formula & symmetry & system & functional & remark & result & expt. \\
\hline
RuWO5 & Amm2 & - & vdW-DF-cx & - & density of states within about 0.2 eV of the Fermi level 0.262 states/eV per atom & - \\
Cu2SnO3 & Cc & - & GGA-PBEsol & doubtful: the gap is so narrow that the bands may be inverted & hole mass (harmonic mean over directions) 4.568 m_e & - \\
GaTe & - & freestanding sheet, both in-plane lattice constants changed by +2.4% & GGA-PBEsol & - & mean distance to the nearest neighbour 2.561 Å; height between the outermost atoms 4.885 Å; shortest distance from Ga to its first shell of neighbours 2.431 Å; longest distance from Ga to its first shell of neighbours 2.691 Å & - \\
Ag3BrI2 & P-3m1 & - & GGA-PBE & without LO-TO splitting & highest zone-center phonon frequency 107 cm-1 & - \\
MgHfO3 & Cm & using the CdHfO3 cell parameters & r2SCAN meta-GGA & - & calculated smallest direct gap 4.078 eV & - \\
KNbS3 & R3m & - & DFT-LDA & - & volume 22.3 Å³/atom & - \\
SrPbTi2O6 & Pmm2 & - & MACE-MPA-0 (machine-learned potential) & - & formation energy -2.88 eV/atom & - \\
CoAgAl2 & P4/mmm & - & PET-OMat-S (machine-learned potential) & - & formation energy -0.33 eV/atom & - \\
SrTiO3 & P63/mmc & +2.4% equibiaxial strain in (0001) & r²SCAN+D3(BJ) & - & volume 12.6 Å³/atom & unstrained SrTiO3 (Pm-3m): volume = 11.85 Å³/atom (diffraction) \\
CuGaW2O8 & C2/c & -1% biaxial strain in the (100) plane & r2SCAN meta-GGA & - & hole mass (harmonic mean over directions) 2.421 m_e; energy relative to the unstrained cell 2.071 meV/atom; mean in-plane stress, positive in tension -2.862 GPa & - \\
tetragonal Nb4N3 & - & - & GGA-PBEsol & - & density of states within about 0.2 eV of the Fermi level 0.395 states/eV per atom & - \\
ScVAs2Cl2 & Pm & - & GGA-PBE & - & calculated smallest direct gap 0.402 eV & - \\